First-principles data

Crystal & Symmetry & Theory & Shear modulus G [GPa] & Young's modulus (Y) [GPa] & experiment \\
\hline
B$_2$BeC$_2$ & #6 & r²SCAN & 139 & 332 & - \\
CaMn2Fe14O24 & Cm & r²SCAN+U & 69 & 180 & - \\
Mg$_3$O$_4$Zn & #8 & r²SCAN & 48 & 128 & - \\
Be$_3$CoNi$_2$ & #164 & r²SCAN & 140 & 342 & - \\
CaI2 & Pbcn & r²SCAN & 9 & 24 & - \\
NiFe5In6O18 & P-62m & r²SCAN+U+rVV10 & 56 & 152 & - \\
ε-OTi & - & r²SCAN & 145 & 360 & - \\
GeMn$_3$V$_2$ & #164 & r²SCAN & 79 & 193 & - \\
ZrP2O5F4 & P21/m & r²SCAN+rVV10 & 11 & 28 & - \\
Bi$_3$HfPbPt$_4$Sc$_3$ & #215 & r²SCAN & 50 & 131 & - \\
rocksaline MgN$_2$W & - & r²SCAN & 214 & 512 & - \\
B$_{16}$Co$_7$Sc$_{11}$Ti & #191 & r²SCAN & 85 & 217 & - \\
RaLaV2O6 & P4/nmm & r²SCAN+U & 100 & 251 & - \\
D8m Si$_3$V$_5$ & - & r²SCAN & 134.8 & 331 & shear modulus = 101 GPa, Young's modulus = 257 GPa (D8m) \\
Ca$_5$Nb$_3$O$_{12}$ & #14 & r²SCAN & 70 & 177 & - \\
Mg$_3$MoN$_4$ & #12 & r²SCAN & 138 & 334 & - \\
Al$_3$Cr$_2$Cu$_5$O$_{10}$ & #12 & r²SCAN+U & 71 & 188 & - \\
pyrite IrN$_2$ & - & r²SCAN & 135 & 355 & - \\
Ca$_4$CoNi$_3$O$_{24}$Si$_8$ & #3 & r²SCAN+U & 68 & 172 & - \\
K2Mn7Fe4O20(OH)2 & C2/m & r²SCAN+U & 73 & 186 & - \\
rutile O$_2$Ta & - & r²SCAN & 115 & 302 & - \\
C14 Mn$_2$Ti & - & GGA-PBEsol & 68 & 185 & Young's modulus = 217 GPa (micro-indentation at room temperature) \\
MgO$_3$V$_2$ & #164 & r²SCAN+U & 114 & 282 & - \\
C$_2$MnSc & #38 & r²SCAN & 101 & 249 & - \\
CrN$_{15}$Nb$_{14}$ & #189 & r²SCAN & 168 & 423 & - \\
AcAgOSe & P4/nmm & r²SCAN & 34 & 88 & - \\
beta-O$_5$V$_2$ & - & r²SCAN+U+rVV10 & 48 & 116 & - \\
Al$_8$Fe$_7$ & #20 & r²SCAN & 69 & 175 & - \\
Fe$_2$Ni$_2$O$_9$Te$_2$ & #150 & r²SCAN+U+rVV10 & 35 & 88 & - \\
LiClO4 & Pnma & r²SCAN & 18 & 45 & - \\
AlCuS$_2$ & #26 & r²SCAN & 37 & 98 & - \\
B$_2$Zr$_3$ & #127 & r²SCAN & 86.6 & 216 & - \\